formula; space group; case; functional; electron-phonon coupling λ; experiment
C2 Pd1 Ti3; P63/mmc, hexagonal; -; linear response in r2SCAN; 0.56; -
Mg2ScO3; Immm; -; linear response in PBEsol; 0.25; -
In3AsSe2; I4/mmm; spin-orbit: if heavy; linear response in r2SCAN; 0.58; -
Se1 Ta2; P4/nmm, tetragonal; -; linear response in PBEsol; 0.89; electron–phonon coupling constant 0.61 (layered tetragonal, tP6, ceramic, by McMillan's formula, heat capacity with McMillan equation)
Sc5 Se7; C2/m, monoclinic; -; linear response in r2SCAN; 0.24; -
La1 Sc1 Si3; Cmcm, orthorhombic; -; linear response in r2SCAN; 0.36; -
Y3ZnS2; Cmcm; spin-orbit: if heavy; linear response in r2SCAN; 0.55; -
N5 Sc1 Ti4; C2/m, monoclinic; -; linear response in r2SCAN; 0.61; -
C1 N4 Sc5; I4/m, tetragonal; -; linear response in r2SCAN; 0.21; -
Ag5 Ga5 Sr2; Pmmm, orthorhombic; -; linear response in PBEsol; 0.62; -
HoCoGe3; I4mm; -; linear response in r2SCAN; 0.31; -
Ca1 Ni5 Si2; Immm, orthorhombic; -; linear response in r2SCAN; 0.28; -
AlGeO2; R-3m; -; linear response in r2SCAN; 0.67; -
CaRuGe; P4/nmm; -; linear response in r2SCAN; 0.21; -
LiPd3In4; R-3m; -; linear response in r2SCAN; 0.55; -
Cu1 Rh1 V6; Pm-3, cubic; -; linear response in PBEsol; 0.48; -
Ga5 Ti4; I4/mmm, tetragonal; -; linear response in r2SCAN; 0.52; -
yttrium dodecaboride; Fm-3m, cubic; -; linear response in r2SCAN; 0.28; -
lanthanum monogermanide; Cmcm, orthorhombic; -; linear response in r2SCAN; 0.48; -
HfZr5N6; C2/m; -; linear response in r2SCAN; 0.83; -
C2 N1 Ti3; Immm, orthorhombic; -; linear response in r2SCAN; 0.38; -
Nb8 Ru1; I4/mmm, tetragonal; -; linear response in PBEsol; 0.60; -
Ru1 Zr3; P4/mmm, tetragonal; -; linear response in PBEsol; 0.53; -
PrPtSn; P-62m; -; linear response in r2SCAN; 0.20; -
Co1 Nb4 P1; P4/mcc, tetragonal; -; linear response in r2SCAN; 0.56; -
D019 Ti3In; P63/mmc; -; linear response in r2SCAN; 0.31; -
C2 N3 Sc8; C2/m, monoclinic; -; linear response in PBEsol; 0.14; -
La3 O1 Zr1; Pm-3m, cubic; -; linear response in r2SCAN; 0.68; -
Li1 S4 Ti2; C2/m, monoclinic; -; linear response in r2SCAN; 0.40; -
Ti5B6; Cmmm; -; linear response in r2SCAN; 0.24; -
L21 ScCu2Ga; -; -; linear response in r2SCAN; 0.36; -
Ni3 Sn7; Im-3m, cubic; -; linear response in PBEsol; 0.645; -